DFT results

Within DFT-LDA, TaAu<sub>3</sub>S<sub>2</sub>Te<sub>2</sub> (Cmm2) (remark: without LO-TO splitting) is found to have a highest-frequency Γ mode without LO–TO splitting of 378 1/cm.
Within DFT-LDA, NiSi (Pmmn) ([010] axis strained uniaxially by +1.2%) (remark: without LO-TO splitting) is found to have a highest-frequency Γ mode without LO–TO splitting of 430 1/cm. Measurements on NiSi (Pnma) find a highest zone-centre phonon of 398 cm⁻¹ (film, Raman scattering at room temperature).
Within PET-OMat-S (machine-learned potential), GaAl<sub>2</sub>P<sub>2</sub>As (Cm) (remark: without LO-TO splitting) is found to have a highest-frequency Γ mode without LO–TO splitting of 430 1/cm.
Within rev-vdW-DF2, TiHfS<sub>4</sub> (P2/m) (remark: without LO-TO splitting) is found to have a highest-frequency Γ mode without LO–TO splitting of 346 1/cm.
HfGeO<sub>4</sub> (P-4m2) was studied in PBE+U (remark: without LO-TO splitting), where its highest-frequency Γ mode without LO–TO splitting equals 699 1/cm.
Within PET-MAD-S 1.6 (machine-learned potential), Au<sub>2</sub>ZnSb<sub>2</sub> (I4/mmm) (remark: without LO-TO splitting) is found to have a highest-frequency Γ mode without LO–TO splitting of 157 1/cm.
TaAlBa<sub>2</sub>O<sub>6</sub> (Fm-3m) was studied in DFT (PBE) (remark: without LO-TO splitting), where its highest-frequency Γ mode without LO–TO splitting equals 743 1/cm.
Cu<sub>3</sub>PS<sub>4</sub> (Pm) was studied in PET-OMAD-S (machine-learned potential) (remark: without LO-TO splitting), where its highest-frequency Γ mode without LO–TO splitting equals 449 1/cm. Experimentally, Cu3PS4 (Pmn21) has a highest zone-centre phonon of 539 cm⁻¹ (298 K, A' mode, IR and Raman).
W2CrO9 (Cmmm) was studied in DFT (PBE) (remark: without LO-TO splitting), where its highest-frequency Γ mode without LO–TO splitting equals 917 1/cm.
CdCl2 (R-3m) (+4.5% shear strain between [1-100] and [0001]) was studied in r²SCAN+D3(BJ) (remark: without LO-TO splitting), where its highest-frequency Γ mode without LO–TO splitting equals 236 1/cm.
Within SevenNet-0 (machine-learned potential), Ga<sub>2</sub>Cd<sub>3</sub>O<sub>6</sub> (R3m) (remark: without LO-TO splitting) is found to have a highest-frequency Γ mode without LO–TO splitting of 539 1/cm.
PbO (P4/nmm) (on the lattice of SnO) was studied in DFT-LDA (remark: without LO-TO splitting), where its highest-frequency Γ mode without LO–TO splitting equals 504 1/cm.
GaP (biaxially strained by +1.6% in the (001) plane) was studied in MACE-MPA-0 (machine-learned potential) (remark: without LO-TO splitting), where its highest-frequency Γ mode without LO–TO splitting equals 326 1/cm. Measurements on unstrained GaP (F-43m) find a highest zone-centre phonon of 364.8 cm⁻¹ (far-infrared ellipsometry).
Within DFT (PBEsol), Ta<sub>2</sub>YScO<sub>8</sub> (C2) (remark: without LO-TO splitting) is found to have a highest-frequency Γ mode without LO–TO splitting of 804 1/cm.
Within DFT (PBEsol), Ag<sub>2</sub>BaS<sub>2</sub> (P-3m1) (remark: without LO-TO splitting) is found to have a highest-frequency Γ mode without LO–TO splitting of 259 1/cm.
Within DFT (PBE), B2 RuAl (Pm-3m) (-2.4% biaxial strain in the (001) plane) (remark: without LO-TO splitting) is found to have a highest-frequency Γ mode without LO–TO splitting of 333 1/cm.